Calculated properties

| Compound | Space group | System | Method | Remark | V/N [Å3/atom] | measured |
|---|---|---|---|---|---|---|
| ZrSe2 | P21/m | - | GFN1-xTB (tight binding) | doubtful: it relaxed to a cell whose proportions differ from the given one's by over 8% | 23.2 | - |
| hexagonal Al₂C | P6₃/mmc | - | r2SCAN+D3(BJ) | - | 13.0 | - |
| rhombohedral GeIrSi₃V₃ | R3 | - | DFT-HSE06 | - | 13.2 | - |
| CrCu3Te3Se | R3m | - | HISS | - | 25.8 | - |
| hexagonal Nb₂Si | P6̄2m | - | DFT-PBEsol | - | 16.1 | - |
| monoclinic Nb₂PtTa₂ | Cm | +3.6% uniaxial strain along [010] | DFT-r2SCAN | - | 17.6 | - |
| tetragonal ScSn₂Zr₃ | P4̄m2 | - | DFT-r2SCAN | - | 23.1 | - |
| CsKBe2Br6 | Cm | - | mBEEF | - | 33.8 | - |
| orthorhombic Br₄In₃K | Cmmm | - | r2SCAN+SOC | - | 36.4 | - |
| monoclinic C₂HfTi₃ | Pm | - | DFT-PBEsol | - | 13.7 | - |
| orthorhombic Cu₃Rh₆SiSn₂ | Immm | - | PET-OMat-S (machine-learned potential) | - | 14.2 | - |
| hexagonal Al₂Ti | P6₂22 | - | HISS | - | 16.6 | Al2Ti (Cmmm): volume 16.09 Å³/atom (diffraction) |
| cubic CuPtSb | F4̄3m | - | mBEEF | - | 18.3 | - |
| hexagonal Cr₃Ta₄ | P6/mmm | +2.4% uniaxial strain along [0001] | DFT-r2SCAN | - | 15.5 | - |
| trigonal Mg₃Pt₂Si₂Zn | P3m1 | - | DFT-r2SCAN | - | 16.3 | - |
| rhombohedral INaO₆Sr₂ | R3̄ | - | PBEsol+D3(BJ) | - | 13.1 | - |